Crystal  Space group  System  Theory  Remark  Result  lab value
Mg3BN3  P4/mmm  -1% biaxial strain in the (001) plane  PET-OMat-S (machine-learned potential)  -  cell volume per atom 11 Å³/atom  unstrained Mg3BN3 (P63/mmc): volume 12.46 Å³/atom (diffraction)
Bi3Au4Ca4As  Imm2  -  vdW-DF3-opt2  -  cell volume per atom 25 Å³/atom  -
Ac2O3  P-3m1  at 12 GPa  HSE06  -  cell volume per atom 16 Å³/atom  Ac2O3 (P-3m1) at ambient pressure: volume 18.16 Å³/atom (diffraction)
GaAl5P3Bi3  Pmm2  -  LDA  doubtful: it includes the strain energy of another functional's geometry  formation energy per atom -0.2 eV per atom  -
BiPb2Ba4AsSb2  Pm  -  r²SCAN  -  formation energy per atom -0.9 eV per atom  -
Li2O  P42/mnm  (001)-plane biaxial strain: +2%  PET-OMAD-S (machine-learned potential)  -  strain energy per atom 3.025 meV per atom; ⟨σ∥⟩ (tension positive) 2.517 GPa  -
PdV  Pmma  ε_[100] = +1.5%, uniaxial  PBEsol  -  cell volume per atom 14 Å³/atom  -
B3AlNSb3  R3m  -  HSEsol  -  computed band gap Eg 0.0 eV  -
InSc2N3  P-3m1  (0001)-plane biaxial strain: -3.6%, cell clamped out of plane  HSE06  -  computed band gap Eg 1.9 eV  -
RuSr2  Fm-3m  -  HSE06  -  cell volume per atom 31 Å³/atom  -
Sr3GeO5  P-43m  -  PET-OMat-S (machine-learned potential)  -  cell volume per atom 17 Å³/atom  -
1T-NiTe2  P-3m1  -  PBEsol  -  e-ph resistivity at 300 K (I ∥ ab) 17.74 μΩ cm; ρc (phonon-limited, 300 K) 18.90 μΩ cm; λ 0.453; electronic mean free path at T = 300 K 7.476 nm  -
B2NP  Pmn21  -  r2SCAN+D4  -  formation energy per atom -0.4 eV per atom  -
NaBVO4  I-4  -  PBEsol+SOC  -  density of states within about 0.2 eV of the Fermi energy 0.390 states/eV per atom; highest spin moment of any atom 0.929 Bohr magnetons; max. abs. orbital moment on a single atom 0.031 Bohr magnetons  -
Ni2TaB2  I4/mmm  with the lattice vectors of HfNi2B2  rVV10  -  density of states within about 0.2 eV of the Fermi energy 0.648 states/eV per atom  -
PdBaSi3  I4mm  -  r²SCAN  -  e-ph resistivity at 300 K (I ∥ ab) 21.34 μΩ cm; ρc (phonon-limited, 300 K) 50.12 μΩ cm; λ 0.605; electronic mean free path at T = 300 K 6.244 nm  -
PtNi2Co3  P4/mmm  -  PBEsol  -  lowest q = 0 optical phonon frequency ν_opt (minus sign if imaginary) 91.75 cm^-1  -
Bi2Ni  C2/m  at a pressure of 1.5 GPa  HSEsol  -  computed band gap Eg 0.0 eV  -
ZnBeSeTe  R3m  -  r²SCAN  -  formation energy per atom -0.7 eV per atom  -
VFeSb  P63/mmc  -  LDA  -  density of states within about 0.2 eV of the Fermi energy 1.396 states/eV per atom  -
BiScO4  Cmmm  -  HSE06  -  computed Eg^dir 1.681 eV  -
TaZrCo4Si4  Cmmm  (001)-plane biaxial strain: -1.6%  PBEsol  -  cell volume per atom 12 Å³/atom  -
NaLaTe2  R-3m  -  PET-OMat-S+D3(BJ) (machine-learned potential)  -  formation energy per atom -1.4 eV per atom  -
V2HfBaO8  P-3m1  -  BEEF-vdW  -  bulk modulus K 64 GPa  -
Zn7MgS6O2  P3m1  -  PBEsol  -  bulk modulus K 87 GPa  -
YSi  P21/m  -  PBEsol  -  density of states within about 0.4 eV of the Fermi energy 0.541 states/eV per atom; Hill shear modulus 69.74 GPa; Hill Young's modulus EH 168.4 GPa; νH 0.207; polycrystalline P-wave velocity 6.400 km s⁻¹; polycrystalline transverse sound velocity 3.888 km s⁻¹  -
PbZnP2  I-42d  -  GAM  -  Hill shear modulus 35.36 GPa; Hill Young's modulus EH 86.55 GPa; C11 83.94 GPa; C12 36.43 GPa; C13 35.93 GPa; C33 85.91 GPa  -
AgScF4  P4/mmm  -  r²SCAN  -  computed band gap Eg 3.1 eV  -
Al2NiRu  Fm-3m  -  r²SCAN  -  cell volume per atom 12 Å³/atom  -
ordered TaGe0.25Sn0.75  Cmmm  -  PBEsol  -  density of states within about 0.2 eV of the Fermi energy 0.629 states/eV per atom; Hill shear modulus 40.49 GPa; Hill Young's modulus EH 111.5 GPa; νH 0.377; polycrystalline P-wave velocity 4.001 km s⁻¹; polycrystalline transverse sound velocity 1.777 km s⁻¹  -
Al2Ga3PAs4  R3m  ε_[11-20] = -1.6%, uniaxial  r²SCAN  without LO-TO splitting  top zone-centre optical mode 388 cm^-1  -
NiTaSi  C2/m  -  HSE03  -  density of states within about 0.2 eV of the Fermi energy 0.355 states/eV per atom  -